Calculated properties

Within DFT (PBEsol), Sn$_7$Si$_5$ (P3m1) (+1.2% strain applied along the [11$\bar{2}$0] axis) is found to have a unit-cell edge length a of 4.243 angstrom, a lattice parameter c of 21.43 angstrom, a density ρ of 4.786 g/cm3, a mean nearest-neighbour distance of 2.589 angstrom, a smallest first-neighbour distance of tin of 2.600 angstrom and a longest Sn bond length in the first coordination shell of 2.787 angstrom.
Within DFT (PBEsol), CoNi$_2$Cu (P2/m) (ε$_{biax}$ = -2.4% in the (010) plane) is found to have a unit-cell edge length a of 4.193 angstrom, a unit cell dimension b of 2.489 angstrom, a lattice parameter c of 4.213 angstrom, a density ρ of 9.677 g/cm3, a mean nearest-neighbour distance of 2.394 angstrom and a smallest first-neighbour distance of nickel of 2.394 angstrom.
Within DFT (PBEsol), NbMo$_2$CN$_2$ (P$\bar{6}$m2) (ε$_{biax}$ = +1% in the (11$\bar{2}$0) plane) is found to have a unit-cell edge length a of 2.913 angstrom, a lattice parameter c of 8.531 angstrom, a density ρ of 8.672 g/cm3, a mean nearest-neighbour distance of 2.187 angstrom, a smallest first-neighbour distance of molybdenum of 2.180 angstrom and a longest Mo bond length in the first coordination shell of 2.193 angstrom.
tetragonal GeS2 (I-42d) was studied in DFT (PBEsol), where its unit-cell edge length a equals 5.586 angstrom, its lattice parameter c equals 9.027 angstrom, its density ρ equals 3.225 g/cm3 and its mean nearest-neighbour distance equals 2.237 angstrom. In the lab, it shows a = 5.48, c = 9.143 Å (diffraction). In the lab, GeS2 (orthorhombic, Fdd2) shows a density of 2.94 g/cm³ (287 K).
MnCoNi$_6$ (P4/mmm) was studied in DFT (PBE), where its unit-cell edge length a equals 3.545 angstrom, its lattice parameter c equals 7.120 angstrom, its density ρ equals 8.650 g/cm3, its mean nearest-neighbour distance equals 2.488 angstrom, its smallest first-neighbour distance of nickel equals 2.482 angstrom and its longest Ni bond length in the first coordination shell equals 2.542 angstrom.
Within DFT (r2SCAN), W$_3$MoSi$_8$ (P2/m) (ε$_{biax}$ = -1.5% in the (010) plane) is found to have a unit-cell edge length a of 4.448 angstrom, a unit cell dimension b of 4.566 angstrom, a lattice parameter c of 7.733 angstrom, a density ρ of 9.222 g/cm3, a mean nearest-neighbour distance of 2.553 angstrom and a smallest first-neighbour distance of molybdenum of 2.570 angstrom.
Within PBE+U, Cs$_4$MgCo$_3$F$_{12}$ (Im$\bar{3}$m) is found to have a unit-cell edge length a of 8.541 angstrom.
Within DFT (PBE), Ba$_2$TiSnO$_6$ (P4/mmm) is found to have a unit-cell edge length a of 5.792 angstrom, a lattice parameter c of 4.115 angstrom, a density ρ of 6.462 g/cm3 and a mean nearest-neighbour distance of 2.194 angstrom.
Within DFT (r2SCAN), WHfSi$_2$O$_8$ (Imm2) (ε$_{biax}$ = +2% in the (001) plane) is found to have a unit-cell edge length a of 6.348 angstrom, a unit cell dimension b of 6.368 angstrom, a lattice parameter c of 5.971 angstrom, a density ρ of 7.519 g/cm3, a mean nearest-neighbour distance of 1.806 angstrom and a smallest first-neighbour distance of hafnium of 2.020 angstrom.
BiSbTe3 (P21/m) was studied in PBE+D3(BJ), where its unit-cell edge length a equals 7.501 angstrom, its unit cell dimension b equals 4.327 angstrom, its lattice parameter c equals 10.37 angstrom, its density ρ equals 7.253 g/cm3, its mean nearest-neighbour distance equals 3.033 angstrom and its lattice angle β of the conventional cell equals 103.9 °.
HfTi$_6$C$_7$ (R$\bar{3}$m) (ε$_{biax}$ = -3% in the (0001) plane) was studied in DFT (PBE), where its unit-cell edge length a equals 3.010 angstrom, its lattice parameter c equals 53.95 angstrom, its density ρ equals 6.469 g/cm3, its mean nearest-neighbour distance equals 2.155 angstrom, its smallest first-neighbour distance of titanium equals 2.146 angstrom and its longest Ti bond length in the first coordination shell equals 2.149 angstrom.
Within DFT (PBEsol), ZnHgSSe (R3m) (ε$_{biax}$ = +1% in the (0001) plane) is found to have a unit-cell edge length a of 4.110 angstrom, a lattice parameter c of 19.80 angstrom, a density ρ of 6.483 g/cm3, a mean nearest-neighbour distance of 2.411 angstrom, a smallest first-neighbour distance of mercury of 2.544 angstrom and a longest Hg bond length in the first coordination shell of 2.639 angstrom.
Within DFT (PBEsol), LiLaIn$_6$ (P4/mmm) (+2% strain applied along the [110] axis) (remark: doubtful: the k-mesh, or the interpolation on it, may be too coarse) is found to have a unit-cell edge length a of 4.675 angstrom, a lattice parameter c of 8.915 angstrom, a density ρ of 7.116 g/cm3, a mean nearest-neighbour distance of 3.152 angstrom, a smallest first-neighbour distance of lanthanum of 3.259 angstrom and an average strain perpendicular to the loading direction of -0.716 %.
Within DFT (PBEsol), Ba2LaSbO6 (C2/m) (at 12 GPa) is found to have a unit-cell edge length a of 10.24 angstrom, a unit cell dimension b of 5.887 angstrom, a lattice parameter c of 6.019 angstrom, a density ρ of 7.086 g/cm3, a mean nearest-neighbour distance of 2.135 angstrom and a smallest first-neighbour distance of lanthanum of 2.283 angstrom.
Within PBE+D3(BJ), InGa$_3$Se$_2$S$_2$ (P3m1) (+1% strain applied along the [11$\bar{2}$0] axis) is found to have a unit-cell edge length a of 3.749 angstrom, a lattice parameter c of 15.91 angstrom, a density ρ of 4.653 g/cm3, a mean nearest-neighbour distance of 2.464 angstrom, a smallest first-neighbour distance of indium of 2.598 angstrom and a longest In bond length in the first coordination shell of 2.614 angstrom.
CoNi$_4$Si$_{10}$ (R$\bar{3}$m) (-0.75% strain applied along the [0001] axis) was studied in DFT (PBE), where its unit-cell edge length a equals 3.841 angstrom, its lattice parameter c equals 46.56 angstrom, its density ρ equals 4.812 g/cm3, its mean nearest-neighbour distance equals 2.323 angstrom, its smallest first-neighbour distance of nickel equals 2.325 angstrom and its longest Ni bond length in the first coordination shell equals 2.383 angstrom.
Within DFT (r2SCAN), Al (Fm-3m) (at 3 GPa) is found to have a unit-cell edge length a of 3.950 angstrom, a density ρ of 2.909 g/cm3, a mean nearest-neighbour distance of 2.793 angstrom, a smallest first-neighbour distance of aluminum of 2.793 angstrom, a longest Al bond length in the first coordination shell of 2.793 angstrom and a ΔV/V$_0$ of -2.930 %. Experiment gives Al (cubic, Fm-3m) at ambient pressure a density of 2.7 g/cm³ (293 K). Experiment gives Al (fcc, Fm-3m) at ambient pressure a = 4.05 Å (298 K, X-ray diffraction).
Within DFT (PBEsol), AlBiFe2O6 (R3) (+3% uniaxial strain along [0001]) is found to have a unit-cell edge length a of 5.158 angstrom, a lattice parameter c of 14.27 angstrom, a density ρ of 6.719 g/cm3, a mean nearest-neighbour distance of 1.965 angstrom, a smallest first-neighbour distance of oxygen of 1.913 angstrom and a longest O bond length in the first coordination shell of 2.115 angstrom.
Cd$_3$SnS$_2$Te$_2$ (P4/mmm) (at 1 GPa) was studied in DFT (r2SCAN), where its unit-cell edge length a equals 4.115 angstrom, its lattice parameter c equals 11.83 angstrom, its density ρ equals 6.426 g/cm3, its mean nearest-neighbour distance equals 2.845 angstrom, its smallest first-neighbour distance of cadmium equals 2.776 angstrom and its longest Cd bond length in the first coordination shell equals 3.141 angstrom.
Within rev-vdW-DF2, MoSn$_2$S$_3$Se$_3$ (P3m1) is found to have a unit-cell edge length a of 3.630 angstrom, a lattice parameter c of 17.86 angstrom, a density ρ of 5.430 g/cm3 and a mean nearest-neighbour distance of 2.596 angstrom.
Within rVV10, TiReS4 (P-6m2) (at 1 GPa) is found to have a unit-cell edge length a of 3.316 angstrom, a lattice parameter c of 11.72 angstrom, a density ρ of 5.388 g/cm3, a mean nearest-neighbour distance of 2.434 angstrom and a mean Ti-site bond distance (CN = 6) of 2.444 angstrom.
InGa$_4$AlN$_6$ (Cm) (+2% strain applied along the [100] axis) was studied in DFT-LDA, where its unit-cell edge length a equals 12.05 angstrom, its unit cell dimension b equals 3.183 angstrom, its lattice parameter c equals 7.578 angstrom, its density ρ equals 5.983 g/cm3, its mean nearest-neighbour distance equals 1.933 angstrom and its smallest first-neighbour distance of indium equals 2.088 angstrom.
Within DFT (PBEsol), carborundum (I$\bar{4}$m2) is found to have a unit-cell edge length a of 2.959 angstrom, a lattice parameter c of 24.11 angstrom, a density ρ of 3.153 g/cm3, a mean nearest-neighbour distance of 1.813 angstrom, a smallest first-neighbour distance of carbon of 1.713 angstrom and a longest C bond length in the first coordination shell of 1.872 angstrom. When SiC (4-layer polytype, P63mc) is measured, the density is 3.21 g/cm³ (ceramic, sintered, mixed 4H/6H, powder with 0.6 wt% O).
Within DFT (PBE), SnPbZr$_2$O$_6$ (Pmm2) (-0.75% strain applied along the [010] axis) is found to have a unit-cell edge length a of 4.131 angstrom, a unit cell dimension b of 8.242 angstrom, a lattice parameter c of 4.372 angstrom, a density ρ of 6.742 g/cm3, a mean nearest-neighbour distance of 2.126 angstrom and a smallest first-neighbour distance of zirconium of 1.961 angstrom.